First-principles data

optB88-vdW gives Au substituting for Rh in Zr4RhCu3 (space group R-3m) (1 in 4) a mean density of states in a window of roughly ±0.4 eV centred on EF of 0.931 states/eV per atom.
HSE06 predicts that monoclinic Ba₂CaSr₆ (space group C2/m, #12) (remark: doubtful: it includes the strain energy of another functional's geometry) has a formation energy per atom of 0.01 eV atom⁻¹.
TM predicts that O substituting for F in ZnReF6 (space group R-3) (16.7% O) has a M_tot per cell of 2 Bohr magnetons and a maximum local spin moment of 1.582 Bohr magnetons.
HSE06 gives tetragonal Ag₂BGaO₄ (space group I-4, #82) a mean atomic volume of 11.3 Å³ per atom.
PET-OMAD-S (machine-learned potential) gives monoclinic MoSi₂TiV₂ (space group Pm, #6) a polycrystalline shear modulus in the Voigt-Reuss-Hill approximation of 48.66 GPa, an aggregate Young's modulus Y (VRH) of 133.4 GPa, a VRH Poisson's ratio of 0.371, a polycrystalline longitudinal sound velocity of 6.236 km s⁻¹, an aggregate shear-wave velocity VS of 2.825 km s⁻¹ and a Debye temperature ΘD from the average sound velocity of 396.3 K.
PBEsol predicts that a slab cut parallel to the (110) plane of Co₂Fe₃Mn₂ (~11 Å thick, indexed on the ordered crystal's axes, outermost Co replaced by Pt) (remark: doubtful) has an average nearest-neighbor distance of 2.366 Å, a geometric thickness (center to center of the outermost atoms) of 11.18 Å and a distance from a substituted site to the nearest host atom in the film of 2.485 Å.
r²SCAN-L gives rhombohedral Ag₃Bi₃GaS₈ (space group R-3m, #166) a mean density of states in a window of roughly ±0.4 eV centred on EF of 0.302 states/eV per atom.
HISS gives the rhombohedral In₃Mg₂ (10-11) surface (space group R-3m, #166) (thickness t = 11.5 Å) a mean density of states in a window of roughly ±0.2 eV centred on EF of 0.342 states/eV per atom.
r2SCAN predicts that the (11-20) surface of La2RuAlO6 (space group R-3) (5.5 Å film) has an E_vac − E_CBM of 3.40 eV.
r2SCAN predicts that monoclinic S₄VZr (space group Pc, #7) has a calculated bandgap of 0.00 eV.
r2SCAN predicts that hexagonal CaIn₂Pd₄Sr (space group P-6m2, #187) has a mean density of states in a window of roughly ±0.4 eV centred on EF of 0.441 states/eV per atom.
MACE-MPA-0 (machine-learned potential) predicts that orthorhombic Al₅Co₅Ga (space group Imm2, #44) has a formation energy per atom of -0.51 eV atom⁻¹.
MS0 gives a neutral Li interstitial in rhombohedral CrRbSe₂ (space group R-3m, #166) (supercell of 28 atoms) a M_tot per cell of 22 Bohr magnetons and a maximum local spin moment of 3.278 Bohr magnetons.
HSE06 predicts that the alpha-tellurium(IV) oxide (100) surface (space group P4₁2₁2, #92) (thickness t = 9.7 Å) has an E_vac − E_CBM of 2.37 eV.
r²SCAN+rVV10 predicts that the hexagonal Al₂Cu₃Ti (10-10) surface (space group P6₃/mmc, #194) (thickness t = 10.6 Å) has a calculated bandgap of 0.00 eV.
PET-OMat-S (machine-learned potential) predicts that the rhombohedral CoFe₂Ni₂ (10-11) surface (space group R-3m, #166) (thickness t = 8.6 Å) has a surface energy γ of 2.40 J/m².
LDA predicts that the monoclinic O₈Sr₂Zr₃ (110) surface (space group C2/m, #12) (thickness t = 11.2 Å) has a calculated minimum direct band gap of 3.809 eV.
PBEsol predicts that the orthorhombic O₃PdRa₂ (001) surface (space group Immm, #71) (thickness t = 13.5 Å) has a vacuum work function of 2.05 eV.
LDA predicts that the monoclinic BiPd₈Pt₂ (100) surface (space group C2/m, #12) (thickness t = 20.7 Å) has a mean density of states in a window of roughly ±0.2 eV centred on EF of 1.305 states/eV per atom.
r²SCAN+D3(BJ) predicts that a sheet of HBiSe2O6 (space group Cc) (2 layers) (remark: doubtful) has a VBM depth below vacuum of 6.13 eV.
optB86b-vdW gives Zr on the Ta site in rhombohedral C₇Hf₂Ta₂V₃ (space group R-3m, #166) (25% Zr substitution) a mean density of states in a window of roughly ±0.4 eV centred on EF of 0.413 states/eV per atom.
r2SCAN predicts that the (110) surface of In2SbTe (space group P4/mmm) (9.1 Å film) has a surface energy γ of 0.29 J/m².
r2SCAN predicts that the orthorhombic AlLa₂Si (010) surface (space group Amm2, #38) (thickness t = 11.2 Å) has a mean density of states in a window of roughly ±0.2 eV centred on EF of 0.984 states/eV per atom.
MACE-MPA-0 (machine-learned potential) predicts that Ga (space group Cmcm) has a mean atomic volume of 19.1 Å³ per atom. As measured, it has a volume of 18.68 Å³/atom (257 K, diffraction).